We ran MACE-MPA-0 (machine-learned potential) on cubic MnRh₂Ga (#225) (ε_[001] = -1.5%, uniaxial) and found that its V/N is 13.9 Å^3/atom.
When tetragonal Y₂IrAgC (#123) is calculated with DFT (r2SCAN), the V/N is 19.4 Å^3/atom.
When orthorhombic ordered HgSe₀.₂₅Te₀.₇₅ (#38) is calculated with PET-OMAD-S (machine-learned potential), the V/N is 33.2 Å^3/atom.
When Ta3W2Nb (P4/mmm) is calculated with DFT (r2SCAN), the V/N is 17.2 Å^3/atom.
We ran hybrid DFT (HSE06) on tetragonal Ta₃Pd₂ (#139) (ε_biax = -1% in the (001) plane) and found that its V/N is 16.6 Å^3/atom.
When tetragonal LaIn₃ (#139) is calculated with DFT (r2SCAN), the V/N is 27.8 Å^3/atom.
We ran DFT-PBEsol on CaLaPd2As2 (P-3m1) (+3.6% uniaxial strain along [11-20]) and found that its V/N is 21.4 Å^3/atom.
We ran AM05+U on LuGeS (P4/nmm) and found that its V/N is 19.1 Å^3/atom.
We ran hybrid DFT (HSE06) on inverse perovskite La₃InO (at 0.5 GPa) and found that its V/N is 26.0 Å^3/atom.
When cubic Ca₂AgSn (#225) is calculated with DFT-PBEsol, the V/N is 25.6 Å^3/atom.
Experiment gives Ti (P63/mmc) a volume of 17.66 Å³/atom (diffraction). When alpha-Ti (P63/mmc) is calculated with PET-MAD-S 1.6 (machine-learned potential), the V/N is 17.4 Å^3/atom.
We ran SevenNet-0+D3(BJ) (machine-learned potential) on rhombohedral TiSnPtS₆ (#146) (remark: doubtful: it relaxed to a cell whose proportions differ from the given one's by over 8%) and found that its V/N is 19.0 Å^3/atom.